Simulation summary

ordered Cd₀.₂₅Zn₀.₇₅S [Pmn2₁], (010) surface, film 13.4 angstroms in thickness; HSE06 hybrid DFT; computed minimum direct band gap 2.661 eV [experiment: Cd0.25Zn0.75S (alloy, P63mc): band gap = 3.2 eV (film, optical absorption)]
ordered Sn₀.₂₅Si₀.₇₅ [Pmmn], (100) surface, H-terminated 10.1 Å slab; HISS+SOC; computed minimum direct band gap 1.980 eV
CdBeSe₂ [Pmn2₁], (100) surface, film 9.7 angstroms in thickness; HSE06 hybrid DFT; computed minimum direct band gap 2.982 eV
ZnBeS₂ [Cm], (11-20) surface, film 5.4 angstroms in thickness; HSEsol; computed minimum direct band gap 3.382 eV
YSrSe₂F [P4/nmm], (100) surface, film 8.1 angstroms in thickness; r2SCAN+D3(BJ)-ATM; computed minimum direct band gap 1.073 eV
ordered Ga₀.₇₅Al₀.₂₅P₀.₇₅Sb₀.₂₅ [R3m], (11-20) surface, film 7.9 angstroms in thickness; HSE06 hybrid DFT; computed minimum direct band gap 1.917 eV
PdRb₂N₂O₄Cl₂ [Cmce], (100) surface, film 7.6 angstroms in thickness; DFT-LDA; computed minimum direct band gap 2.151 eV
CdAs₂ [P4₁2₁2], (001) surface, film 15.4 angstroms in thickness; HSE06 hybrid DFT; computed minimum direct band gap 1.897 eV
ordered Sr₀.₈Ca₀.₂O [I4/m], (110) surface, film 16.9 angstroms in thickness; r2SCAN+D4; computed minimum direct band gap 2.709 eV
SnSrRb₂Te₄ [I-42m]; BLYP; computed minimum direct band gap 1.251 eV
ordered Zr₀.₅Ti₀.₅O₂ [I4₁md], (110) surface, film 9.4 angstroms in thickness; r2SCAN meta-GGA; computed minimum direct band gap 3.406 eV [experiment: bulk Zr0.5Ti0.5O2 (alloy, Pbcn): band gap = 3.65 eV (diffuse reflectance at room temperature)]
chalcopyrite GaCuTe₂, (110) surface, film 4.2 angstroms in thickness; HSE06 hybrid DFT; computed minimum direct band gap 2.188 eV [experiment: bulk GaCuTe2 (chalcopyrite, I-42d): band gap = 1.24 eV]
HgSnS₂ [P-3m1], (11-20) surface, film 7.3 angstroms in thickness; rev-vdW-DF2; computed minimum direct band gap 0.534 eV
Y₂O₃, (001) thin film, thickness ≈ 13 Å; HSE06 hybrid DFT; computed minimum direct band gap 3.583 eV
SnPb₂MgSe₄ [C2/m], (010) surface, film 8.3 angstroms in thickness; HSE06 hybrid DFT; computed minimum direct band gap 1.831 eV
Hg₂CdS₃ [I-4m2], (100) surface, film 4.1 angstroms in thickness; optB88-vdW; computed minimum direct band gap 1.516 eV